First-principles data

* BaMnWO$_6$ [P312, No. 149]: PBEsol+U+SOC largest spin moment on one atom 3.033 μB, largest orbital moment on one atom, in size 0.025 μB
* CaReF$_6$ [R$\bar{3}$, No. 148], +2% biaxial strain in the (11-20) plane, other dimensions held: PBEsol largest spin moment on one atom 1.709 μB, energy relative to the unstrained cell 2.842 meV/atom, mean in-plane stress, positive in tension 1.690 GPa
* Sr$_2$K$_2$NiO$_2$Te$_2$ [I4/mmm, No. 139]: PBEsol+U (remark: not the ground state) largest spin moment on one atom 1.755 μB
* Gd$_4$O$_4$SeS [C2/m, No. 12]: mBEEF largest spin moment on one atom 6.829 μB
* manganese telluride (MnTe) [Cmc2$_1$, No. 36]: LDA (VWN) largest spin moment on one atom 3.982 μB; vs experimental value: MnTe (NiAs type, P63/mmc): ordered moment = 5 μB (for Mn)
* La2CrMoO8 [C2]: HSE06 (remark: doubtful) largest spin moment on one atom 1.666 μB
* CrSiTe3 [R-3], +2.4% uniaxial strain along [1-100]: HISS largest spin moment on one atom 3.540 μB; vs experimental value: unstrained CrSiTe3 (rhombohedral van der Waals layered, R-3): ordered moment = 2.8 μB (single crystal, for Cr, 2 K, isothermal magnetization)
* VTe2 [P-6m2]: rev-vdW-DF2+U+SOC largest spin moment on one atom 1.387 μB, largest orbital moment on one atom, in size 0.035 μB